DFT results

Crystal  Symmetry  Case  Theory  Theoretical lowest direct band-gap energy E_dir [eV]  measured
BeCuP  F-43m  -  GW (G₀W₀@r2SCAN)  2.024  -
rocksalt AlN  -  (001) biaxial strain, ε_∥ = +2.4%, ε_⊥ = 0  r2SCANh  6.586  AlN (F-43m): smallest direct gap = 5.93 eV (film, spectroscopic ellipsometry)
ZrRuBr6 (zirconium ruthenium bromide)  P31m, No. 157  -  DD-r2SCANH  3.538  -
Ca2GeS3  P-3m1, No. 164  in the unit cell of Ca2SnS3  DFT-HSE06  2.608  -
BeCd3ZnTe5 (beryllium cadmium zinc telluride)  R3m, No. 160  -  r2SCAN0  2.749  -
B5N3PAs  Imm2  +1.5% biaxial strain in the (100) plane  B3PW91  1.830  -
YPtSb (yttrium platinum antimonide)  F-43m, No. 216  ε_[111] = -0.75%, uniaxial  r2SCAN0  1.544  unstrained YPtSb (F-43m): band gap = 0.16 eV (high-temperature resistivity)
AlAsO4  F-43m, No. 216  -  BLYP  3.534  -
CdZn7O8  P3m1  -  r2SCAN0  2.614  -
AgCuIn2Te4 (silver copper indium telluride)  I-4, No. 82  at p = 4 GPa  PBE0  1.820  -
CdAs2PbO6  R3, No. 146  -  DFT-HSE06  2.240  -
MoN2  P-6m2  -3% biaxial strain in the (0001) plane  DFT-PBEsol  1.162  -